First-principles data

WC-type niobium mononitride (under biaxial strain of +0.75% in the (0001) plane) was studied in LDA, where its density of states N(E) averaged over approximately E$_F$ ± 0.2 eV equals 0.129 states/eV per atom, its strain energy E$_s$ equals 3.040 meV/atom and its mean in-plane stress (negative in compression) equals 5.911 GPa. Ga$_5$InP$_4$ [#160] was studied in RPBE, where its density of states N(E) averaged over approximately E$_F$ ± 0.2 eV equals 0.068 states/eV per atom. Within PBEsol, Sn$_2$NiAg$_5$ [#25] (shear strain of +4.5% between the [001] and [010] directions) is found to have a density of states N(E) averaged over approximately E$_F$ ± 0.2 eV of 0.350 states/eV per atom, a strain energy E$_s$ of 2.368 meV/atom and a shear stress of 1.006 GPa. TiWHf$_2$O$_8$ [#6] was studied in revPBE (remark: doubtful: it includes the strain energy of another functional's geometry), where its formation energy per atom equals -2.77 eV per atom. Within PET-OMAD-S (machine-learned potential), LaScO3 [P3m1] (at 1.5 GPa) (remark: doubtful: it relaxed to a cell whose proportions differ from the given one's by over 8%) is found to have an average volume per atom of 13.5 Å^3/atom. Experiment gives LaScO3 (Pnma) at ambient pressure a volume of 13.31 Å³/atom (diffraction). Within PBE+D3(BJ), ZrSr$_2$GeO$_6$ [#25] is found to have a formation energy per atom of -2.82 eV per atom. Within PET-OMat-S (machine-learned potential), Ga$_3$In$_3$PAs$_5$ [#25] (ε_[001] = +1.5%, uniaxial) is found to have an average volume per atom of 26.3 Å^3/atom. Within PBEsol, AuNaC$_2$N$_2$ [#148] (under biaxial strain of -0.5% in the (0001) plane) is found to have a strain energy E$_s$ of 0.155 meV/atom and a mean in-plane stress (negative in compression) of -0.163 GPa. Ga$_2$NbTi [#47] (under biaxial strain of -0.75% in the (001) plane) was studied in LDA, where its average volume per atom equals 15.0 Å^3/atom. Within LDA, a sheet of AsSbSTe2 (remark: doubtful) is found to have an E$_{vac}$ − E$_{CBM}$ of 5.07 eV. Within r²SCAN, a sheet of AsNbSe$_4$ (using the AsNbS$_4$ cell parameters) is found to have a calculated E$_g$ of 0.00 eV. ZrSc$_2$SiO$_7$ [#36] was studied in PBE, where its average volume per atom equals 11.5 Å^3/atom. Within PBEsol, CaNaSb [#129] is found to have a directional harmonic mean hole mass ⟨1/m$_h$*⟩⁻¹ of 1.815 mₑ, a c$_{11}$ of 36.92 GPa, a c$_{12}$ of 3.30 GPa, a c$_{13}$ of 15.88 GPa and a c$_{33}$ of 40.17 GPa. Within HSE06@PBE, α-Zn3P2 [P42/nmc] is found to have a calculated E$_g$ of 1.03 eV. Measurements on it find a band gap of 1.5 eV (300 K, direct). Within AM05, hexagonal molybdenum monophosphide (shear strain of +3.38% between the [1$\bar{1}$00] and [11$\bar{2}$0] directions) is found to have a calculated E$_g$ of 0.00 eV. In the lab, unstrained MoP (P-6m2) shows a band gap of 0 eV (a metal, no gap). CoTlO$_2$ [#33] was studied in PBE+U, where its average volume per atom equals 15.9 Å^3/atom. Pd$_4$CaBaAs$_4$ [#139] was studied in MS2 (remark: doubtful: it includes the strain energy of another functional's geometry), where its formation energy per atom equals -0.73 eV per atom. VSeTe [P-3m1] was studied in LDA (remark: doubtful), where its density of states N(E) averaged over approximately E$_F$ ± 0.2 eV equals 0.592 states/eV per atom and its spin polarization P close to the Fermi level equals -11.79 %. Within PBE, orthorhombic LaBCO (ε_[001] = -1%, uniaxial) is found to have a maximum first-shell Cu–neighbour separation r$_{max}$ of 2.187 Å and an average lateral strain of 0.223 %. B$_2$NP [#156] was studied in LAK, where its density of states N(E) averaged over approximately E$_F$ ± 0.4 eV equals 0.218 states/eV per atom. SnWTe4 [P-6m2] (+3% biaxial strain in the (0001) plane) was studied in rev-vdW-DF2, where its density of states N(E) averaged over approximately E$_F$ ± 0.2 eV equals 0.407 states/eV per atom and its mean in-plane stress (negative in compression) equals 2.649 GPa. Within PBEsol, FeLiP [#129] (ε_[110] = +3%, uniaxial) (remark: doubtful) is found to have a lattice parameter c of 5.808 Å. When unstrained FeLiP (P4/nmm) is measured, c = 6.041 Å (single crystal). Within PBEsol, Heusler Co$_2$MnSi [#225] (at 5 GPa) is found to have an average volume per atom of 10.5 Å^3/atom. When Co2MnSi (Fm-3m) at ambient pressure is measured, the volume is 11.09 Å³/atom (diffraction). Within PBE+D3(BJ), MoSSe [P-6m2] (-2.4% uniaxial strain along [1-100], other dimensions held) is found to have a lowest zone-center optical phonon frequency (negative if imaginary) of 34.41 cm-1. A sheet of InTaPCl (+1.5% in-plane biaxial strain) was studied in MACE-MPA-0 (machine-learned potential), where its lowest zone-center optical phonon frequency (negative if imaginary) equals 22.88 cm-1. TaTiO$_4$ [#30] was studied in HSE06, where its highest spin moment of any atom equals 0.666 Bohr magnetons. Within LDA, PbAl2S4 [Cccm] (+1% biaxial strain in the (001) plane) is found to have a directional harmonic mean hole mass ⟨1/m$_h$*⟩⁻¹ of 0.740 mₑ. Within LDA (VWN), gamma-indium(II) selenide [#160] (remark: doubtful: the gap is so narrow that the bands may be crossed or inverted) is found to have a calculated E$_g$ of 0.10 eV. In experiments on InSe (R3m), the band gap is 1.26 eV (300 K, Photoluminescence). Within r²SCAN, bcc strontium is found to have a c$_{44}$ of 11.23 GPa and a ν$_{VRH}$ of 0.328. Experimentally, Sr (fcc, Fm-3m) has a Poisson's ratio of 0.28 (polycrystal, derived from measured elastic moduli). AlGa3O6 [Cm] (+1% biaxial strain in the (010) plane) was studied in PBE, where its electron effective mass m* equals 0.26 mₑ. NbTi$_2$Zr$_2$N$_5$ [#12] (under biaxial strain of -2% in the (001) plane) was studied in LDA, where its density of states N(E) averaged over approximately E$_F$ ± 0.2 eV equals 0.385 states/eV per atom. Ba$_2$N (dibarium nitride) [#166] was studied in r²SCAN+D3(BJ), where its density of states N(E) averaged over approximately E$_F$ ± 0.2 eV equals 0.530 states/eV per atom and its mean Fermi speed equals 3.091 10⁵ m/s.